PBE+D3 gives the v_Na^0 defect in rhombohedral Na2Li4InSb (space group R-3m) (32-atom host supercell, chemical potentials taken from the elemental phases) (remark: doubtful: it includes the strain energy of another functional's geometry) a defect formation energy of 0.54 eV.
r²SCAN gives trigonal Sn3Si5Ge4 (space group P31m) a N(E) within ~0.4 eV of EF of 0.061 states/eV per atom and a formation energy referenced to the P3m1 phases of SnGe3 and SnSi3 of 16.73 meV atom⁻¹.
PBE+D3(BJ) predicts that a neutral Se-on-S antisite in MoSSe (space group P-6m2) (24-atom cell) has a mean outward relaxation of the nearest neighbours around the defect of 0.026 angstrom and a maximum change in position of a host atom of 0.026 angstrom.
HSE predicts that the Pb_In defect in rhombohedral ScCdInO4 (space group R3m) (site fraction 1/4) (remark: doubtful) has a calculated widest gap in the density of states around EF of 1.336 eV, a M_tot per cell of 0.500 Bohr magnetons and a largest local magnetic moment (spin contribution) of 0.089 Bohr magnetons.
PET-OMat-S (machine-learned potential) gives trigonal YSc2N3 (space group P-3m1) a G_Hill of 134.0 GPa, an E_VRH of 321.0 GPa, an elastic tensor component C11 of 355.9 GPa, an elastic tensor component C12 of 92.86 GPa, an elastic tensor component C13 of 80.65 GPa and an elastic tensor component C33 of 373.5 GPa.
PET-OMat-S+D3(BJ) (machine-learned potential) gives the v_Ni^0 defect in rhombohedral NiBrI (space group R3m) (24-atom host supercell, chemical potentials taken from the elemental phases) a defect formation energy of 0.74 eV.
GGA-PBE gives a (11-20)-oriented surface of trigonal ordered Cd0.5Zn0.5S (space group P3m1) (slab thickness = 8.0 Å) a valence band maximum below the vacuum level of 6.14 eV.
MACE-MPA-0 (machine-learned potential) predicts that the v_Hg^0 defect in tetragonal CsHgF3 (space group P4/mmm) (30-atom supercell at -1.2% equibiaxial strain parallel to (001), pure elements as reservoirs) has a defect formation energy of 2.64 eV.
LDA predicts that an isolated sheet of monoclinic TiSnS4 (space group C2/m) (1 ML) has a N(E) within ~0.2 eV of EF of 0.166 states/eV per atom.
PBE+D3(BJ) gives SiGeO4 (space group C2221) a calculated band gap of 4.13 eV.
MACE-MPA-0+D3(BJ) (machine-learned potential) gives ZrGeSi4O12 (space group C222) an enthalpy of formation of -2.78 eV atom⁻¹.
PET-OMAD-S (machine-learned potential) predicts that the (10-10) surface of In2Bi (space group P63/mmc) (9.5 Å film) has a γ_surf of 0.38 J m⁻².
GGA-PBE predicts that an isolated sheet of monoclinic ordered WSe1.5Te0.5 (space group C2/m) (thickness of 2 layers) has a valence band maximum below the vacuum level of 5.05 eV.
r²SCAN gives the P_Se defect in a sheet of ordered InSe0.5S0.5 (site fraction 1/9) (remark: doubtful) a valence band maximum below the vacuum level of 6.26 eV.
GGA-PBE gives a neutral La vacancy in a sheet of LuLaTe6 (32-atom cell) (remark: doubtful) a N(E) within ~0.4 eV of EF of 0.445 states/eV per atom.
HSE06@PBE predicts that an isolated sheet of orthorhombic ordered W0.5Mo0.5S0.5Se1.5 (space group Pmn21) (1 ML) (remark: doubtful) has a valence band maximum below the vacuum level of 5.32 eV.
r²SCAN gives monoclinic Ge7Si5 (space group Cm) an enthalpy of formation of 0.03 eV atom⁻¹.
HSE06@PBE gives an isolated sheet of 4H-SnS2 (space group P63mc) (1 ML) a calculated minimum direct band gap of 2.648 eV. As measured, bulk SnS2 (P-3m1) has a smallest direct gap of 2.88 eV (optical measurement).
SevenNet-l3i5 (machine-learned potential) predicts that the v_As^0 defect (next to 2 Ga and 2 In) in triclinic In2Ga3Al2As7 (space group P1) (28-atom host supercell, chemical potentials taken from the elemental phases) has a defect formation energy of 1.98 eV.
RPBE predicts that a (10-10)-oriented surface of wurtzite AlN (space group P63mc) (slab thickness = 13.5 Å) has a calculated minimum direct band gap of 2.840 eV. Experimentally, bulk AlN (2H, P63mc) has a band gap of 6.2 eV (direct).
PBE0@PBE predicts that an isolated sheet of alpha-GeS (thickness of 2 layers) has an electron affinity (EA) of 2.84 eV. In experiments on GeS (Pnma), the electron affinity is 4.11 eV (photoemission ionisation energy minus band gap).
GGA-PBEsol gives the v_Br^0 defect in rhombohedral Mg2AsBr (space group R3m) (28-atom host supercell, chemical potentials taken from the elemental phases) a defect formation energy of 3.77 eV.
HSE gives a sheet of Sb2Te3 (space group R-3m) (2 layers) an electron affinity (EA) of 4.23 eV.
PBE+D3(BJ) predicts that trigonal TaTi3Se8 (space group P-3m1) has a cell parameter a of 3.472 angstrom and a unit-cell parameter c of 23.70 angstrom.